Computed values

4H-Ge, pressurized to 6 GPa | GFN1-xTB (tight binding) | cell volume per atom: 23 A^3/atom; vs observed: Ge (Fd-3m) at ambient pressure: volume 22.63 Å³/atom (diffraction)